Simulation summary

1. Cu2Ga2Se3S (C2): r2SCAN meta-GGA net moment 0.0 μB/atom
2. rhombohedral Sn2CaLi2Te4 (R-3m): r2SCAN+rVV10 lowest optical vibration at Γ 35 cm⁻¹, highest vibration at Γ, with the longitudinal shift 333 cm⁻¹, mean frequency of the polar vibrations 59 cm⁻¹
3. WAs2Te2 (R3m): r2SCAN+rVV10 density 7.65 g/cm³, energy above competing phases 21 meV/atom, cohesive energy 3.95 eV/atom
4. trigonal Re2SiO6 (P-31m), temperature: 300: HSE06 hybrid DFT lattice thermal conductivity in its best direction at 300 K by the Boltzmann equation in HSE06 67.97 W/(m K), mean lattice thermal conductivity with one isotope of each element at 300 K by the Boltzmann equation in HSE06 65.65 W/(m K), share of the heat-carrying phonons' scattering that is by four-phonon collisions at 300 K by the Boltzmann equation in HSE06 0.8 %, free path beyond which half of the heat is carried at 300 K by the Boltzmann equation in HSE06 218.9 nm, lattice thermal conductivity along a at 300 K by the Boltzmann equation in HSE06 67.97 W/(m K), lattice thermal conductivity along b at 300 K by the Boltzmann equation in HSE06 67.97 W/(m K)
5. MgBeO2 (I-42d), temperature: 300: r2SCAN meta-GGA lattice thermal conductivity in its best direction at 300 K by the Boltzmann equation in r2SCAN 34.55 W/(m K), mean lattice thermal conductivity with one isotope of each element at 300 K by the Boltzmann equation in r2SCAN 34.17 W/(m K), share of the heat-carrying phonons' scattering that is by four-phonon collisions at 300 K by the Boltzmann equation in r2SCAN 2.7 %, free path beyond which half of the heat is carried at 300 K by the Boltzmann equation in r2SCAN 50.3 nm, lattice thermal conductivity along a at 300 K by the Boltzmann equation in r2SCAN 34.55 W/(m K), lattice thermal conductivity along b at 300 K by the Boltzmann equation in r2SCAN 34.55 W/(m K)
6. triclinic Mo2V2O11 (P1): r2SCAN+U static permittivity 19
7. B4 zinc(II) oxide, temperature: 300: HSE06 hybrid DFT lattice thermal conductivity along c at 300 K by the Boltzmann equation in HSE06 58.83 W/(m K); vs experiment: thermal conductivity 54 W/(m K) (single crystal, along c, 300 K)
8. tetragonal vanadium antimonate (I4_1/amd): r2SCAN+rVV10 net moment 0.0 μB/atom
9. MoTe2 (P21/m): r2SCAN+rVV10 energy of formation -0.3 eV/atom; vs experiment: formation enthalpy -84 kJ/mol (powder, 298.15 K, quoted from O'Hare and Hope)
10. T′-PdLa2O4 (I4/mmm): r2SCAN meta-GGA least plasma energy over polarisations 0.08 eV, ratio of the second-greatest to the greatest of the three principal plasma energies 1, share of sunlight that a flat surface absorbs 81 %, transmittance of daylight through a film 10 nm thick 88 %, plasmonic quality −ε1/ε2 at 633 nm 0.00, reflectance at 633 nm 12 %
11. rhombohedral GaZnON (R3m): r2SCAN meta-GGA bulk modulus 174 GPa
12. trigonal palladium dioxide (P-3m1): rev-vdW-DF2 density 6.65 g/cm³, energy above competing phases 16 meV/atom; vs experiment: PdO2 (rutile, P42/mnm): density 7.44 g/cm³ (powder, pycnometric)